First-principles data

At the PET-OMAD-S+D3(BJ) (machine-learned potential) level, carbon dioxide (Pnma, no. 62) (remark: without LO-TO splitting) shows an ω_max(Γ) of 2386 cm-1. In experiments on CO2 (alpha-CO2 (cubic), Pa-3), the highest zone-centre phonon is 2344 cm⁻¹ (film, 65 K, infrared transmission spectroscopy).
According to DFT (r2SCAN), BaMg4Ge2Si (P4/mmm) has a formation energy of -0.43 eV per atom.
At the DFT (LDA) level, CsK2TlCl4 (P2/m, no. 10) shows a volume per atom of 30.7 Å^3/atom.
According to RPA@r2SCAN, NbPtGa (F-43m, no. 216) has a formation energy of -0.63 eV per atom.
At the vdW-DF-cx level, MgAgZn2 (P4/mmm, no. 123) shows an average DOS within approximately ±0.2 eV of the Fermi level of 0.296 states/eV per atom and a mean carrier speed at the Fermi energy of 11.73 10⁵ m/s.
At the DFT (r2SCAN) level, AlSbAs2 (Cm, no. 8) (remark: without LO-TO splitting) shows an ω_max(Γ) of 306 cm-1.
At the TASK level, aluminium orthovanadate (F-43m, no. 216) shows a CBM effective mass of 4.09 m₀.
At the WC level, ordered Ge0.5Si0.5O2 (C2221, no. 20) (remark: doubtful: it includes the strain energy of another functional's geometry) shows a formation energy of -2.22 eV per atom.